Calculated properties

According to r2SCAN meta-GGA, CaZrP$_{2}$ (R-3m) has a D(E) averaged from about 0.2 eV below to about 0.2 eV above E$_{F}$ of 0.113 states/eV per atom, a polycrystalline shear modulus in the Voigt-Reuss-Hill approximation of 59.17 GPa, a modulus of elasticity (Hill average) of 144.4 GPa, an elastic stiffness constant C$_{11}$ of 163.8 GPa, an elastic stiffness constant C$_{12}$ of 42.00 GPa and an elastic stiffness constant C$_{13}$ of 53.04 GPa.
At the HSE06 hybrid DFT level, NaInSnF6 (P312) (+1% biaxial strain in the (0001) plane, other dimensions held) shows a lowest optical phonon frequency at Γ (imaginary shown as negative) of 44.06 cm⁻¹.
At the r2SCAN meta-GGA level, Cd2Ga2O5 (R3m) shows an electron band mass of 0.16 m_0.
According to PET-OMAD-S (machine-learned potential), TaMo$_{5}$ (Cmmm) (-1% biaxial strain in the (001) plane) has a lowest optical phonon frequency at Γ (imaginary shown as negative) of 155.1 cm⁻¹.
According to HSE06 hybrid DFT, SnPb$_{3}$C$_{2}$Ge$_{2}$ (Pmm2) (+1.6% biaxial strain in the (001) plane) has a computed bandgap of 0.00 eV.
According to PET-OMat-S (machine-learned potential), Y$_{2}$RuNi$_{3}$ (R-3m) has a polycrystalline shear modulus in the Voigt-Reuss-Hill approximation of 46.14 GPa, a modulus of elasticity (Hill average) of 123.3 GPa, an elastic stiffness constant C$_{11}$ of 187.4 GPa, an elastic stiffness constant C$_{12}$ of 91.88 GPa, an elastic stiffness constant C$_{13}$ of 90.65 GPa and an elastic stiffness constant C$_{33}$ of 210.5 GPa.
According to optPBE-vdW, SrBr$_{2}$ (P4$_{2}$/mnm) has a computed bandgap of 4.35 eV.
At the DFT (PBEsol) level, Fe4Ga3 (I4/mmm) shows an average volume per atom of 12.4 A^3/atom.
At the r2SCAN+SOC level, TaMo$_{2}$ (Cmme) shows an E$_{form}$ of -0.05 eV per atom.
According to PBEsol+D3, BBr$_{3}$ (P6$_{3}$/m) (at 1 GPa) has an average volume per atom of 26.0 A^3/atom. When BBr3 (P63/m) at ambient pressure is measured, the volume is 30.65 Å³/atom (diffraction).
At the BKS (force field) level, SiO$_{2}$ (C222$_{1}$) (at 4 GPa) shows an average volume per atom of 13.0 A^3/atom. In experiments on SiO2 (C2221) at ambient pressure, the volume is 15.08 Å³/atom (diffraction).
At the HSE06 hybrid DFT level, Li$_{5}$Pd (P-62m) (remark: without LO-TO splitting) shows a highest-frequency Γ mode without LO–TO splitting of 419 cm⁻¹.